When the Y-Fe compound YFe₅ in P6/mmm (-3% biaxial strain in the (0001) plane, other dimensions held) is calculated with PW91, the net moment is 1.38 μB/atom.
We ran MACE-MPA-0 (machine-learned potential) on strontium ruthenium tin oxide (Sr₃Ru₂SnO₉) in Cmmm (-1.5% biaxial strain in the (001) plane) and found that its volume is 12.9 Å³/atom.
When Cr4ZnSnC2 in P-6m2 is calculated with DFT-PBEsol, the calculated band gap is 0.00 eV.
When strontium calcium titanium oxide (SrCaTi₂O₆) in P4/mmm is calculated with DFT-PBE, the energy of formation is -3.13 eV/atom.
We ran SevenNet-l3i5 (machine-learned potential) on B1 hafnium monocarbide (+1% uniaxial strain along [001]) and found that its lowest optical phonon at the zone centre (negative if imaginary) is 280.7 cm⁻¹.
When OsPAs in Pmn2₁ (at 2 GPa) is calculated with DFT-PBE (remark: doubtful), the static permittivity is 31.7.
When tungsten molybdenum oxide (WMoO₄) in P-6m2 (-1% biaxial strain in the (0001) plane) is calculated with PBE+D3(BJ), the lowest optical phonon at the zone centre (negative if imaginary) is 25.86 cm⁻¹.
When MgGaTe₂I in P2/m is calculated with DFT-PBE (remark: doubtful), the density of states within about 0.2 eV of the Fermi level is 0.125 states/eV per atom.
When Ba3CdNb2O9 in P-3m1 is calculated with DFT-PBE, the mean electron mass is 1.08 m_e.
When MgZnO2 in R-3m (+2% biaxial strain in the (0001) plane, other dimensions held) is calculated with WC (remark: doubtful), the hole mass (harmonic mean over directions) is 1.150 m_e.
When BiGaSe2Te in P3m1 (at 0.5 GPa) is calculated with DFT (LDA), the density of states within about 0.4 eV of the Fermi level is 0.238 states/eV per atom.
When GeSi₃ in P-4m2 (+1% biaxial strain in the (100) plane) is calculated with DFT-PBE (remark: without LO-TO splitting), the top optical phonon is 473 cm-1. Experiment gives Si0.75Ge0.25 (diamond-type random alloy, Fd-3m) a highest zone-centre phonon of 502 cm⁻¹ (film, 300 K, Raman scattering).